1. wurtzite indium monoantimonide (space group P63mc, no. 186), under uniaxial strain of +3.6% in the [11-20] direction, other dimensions fixed: r²SCAN calculated band gap 0.0 eV; vs measured: unstrained InSb (ZnS type, F-43m): band gap 0.17 eV (298 K)
2. AlBN2 (space group P3m1, no. 156): r²SCANh calculated band gap 5.6 eV
3. YSc2InN4 (space group P2/m, no. 10), biaxially strained by +2.25% in the (001) plane, cell otherwise fixed: PBEsol calculated band gap 0.7 eV
4. ordered NiSn0.75Si0.25 (space group Pm, no. 6): WC calculated band gap 0.0 eV
5. ScBiFe2O6 (space group R3), spins ferromagnetic: LAK calculated band gap 0.0 eV
6. manganese metatitanate-I: PBE calculated band gap 1.3 eV
7. GeSb2STe3, sheet, +1.5% uniaxial strain in its plane, at right angles to a shortest lattice vector: PBEsol calculated band gap 0.4 eV
8. KLiTa2O6 (space group C2, no. 5), biaxial ε∥ = -1%, (010) plane: r²SCAN calculated band gap 4.8 eV
9. ordered Ge0.5Si2.5N4 (space group I-4, no. 82): HSE06@PBE calculated band gap 5.1 eV
10. Ba3Ti2SnO9 (space group Cmmm, no. 65), -2.4% axial strain in the [100] direction: r²SCAN+D3(BJ)-ATM calculated band gap 2.7 eV
11. InGa3N4 (space group Pm), -2% uniaxial strain along [010]: HSE06@PBE calculated band gap 1.9 eV; vs measured: InGa3N4 (alloy, P63mc): band gap 2.55 eV (film, 105 nm, 295 K, optical transmission)
12. molybdenum mononitride (space group P63/mmc, no. 194), biaxial ε∥ = -2%, (0001) plane: revPBE calculated band gap 0.0 eV; vs measured: unstrained MoN (P63mc): band gap 0 eV (a metal, no gap)
13. TaCo (space group Pm-3m): LDA (VWN) calculated band gap 0.0 eV
14. BaHgF2Cl2 (space group R-3m, no. 166): HSE06@PBE calculated band gap 4.5 eV
15. ordered Cd0.5Hg0.5Se (space group R3m, no. 160), biaxial ε∥ = -2%, (0001) plane: HSEsol calculated band gap 0.4 eV
16. TiAgPt2 (space group P4/mmm, no. 123): PBEsol calculated band gap 0.0 eV
17. iron hemiboride (space group I4/mcm, no. 140): r²SCAN calculated band gap 0.0 eV; vs measured: band gap 0 eV (a metal, no gap)
18. Hf3SiO8 (space group Cmmm, no. 65): HSE06 calculated band gap 4.4 eV
19. V2AlO4 (space group Imma, no. 74): r²SCAN calculated band gap 0.0 eV
20. Zn2NCl, two-dimensional structure: WC calculated band gap 0.5 eV
21. CuBiOTe (space group P4/nmm), +2% biaxial strain in the (100) plane: LDA calculated band gap 0.0 eV; vs measured: unstrained CuBiOTe (P4/nmm): band gap 0.4 eV (approximate value)
22. Ag2H6SeSO10 (space group P1): vdW-DF-C09 calculated band gap 1.6 eV
23. TiP (space group P-6m2): LDA calculated band gap 0.0 eV
24. ScVMo2 (space group P2/m, no. 10), biaxial ε∥ = +3%, (010) plane: optB88-vdW calculated band gap 0.0 eV
25. Ca2CdSnF8 (space group P4mm), on the lattice of Ca2PbSnF8: HSE06@PBE calculated band gap 3.5 eV
26. CuAu-ordered Al0.5Ga0.5N (space group P-4m2, no. 115): PBE0@PBE calculated band gap 4.8 eV
27. Hf5CN4 (space group R-3m, no. 166), biaxially strained by -3.6% in the (0001) plane, cell otherwise fixed: PBEsol calculated band gap 0.0 eV
28. ordered Ga0.5Al0.5As (space group P2/m, no. 10): HSE06@PBE calculated band gap 0.6 eV
29. trivanadium tetrasulfide (space group P63/m, no. 176): PBE calculated band gap 0.0 eV
30. Al2PAs (space group P-4m2), +3% shear strain between [001] and [110]: PBE+D3 calculated band gap 1.3 eV
31. Ba2PbSnO6 (space group Fm-3m, no. 225), at 6 GPa: HSE06 calculated band gap 1.3 eV
32. ordered W0.5Mo0.5O2 (space group P-6m2, no. 187), biaxial ε∥ = -1%, (0001) plane: HSE06@PBE calculated band gap 1.5 eV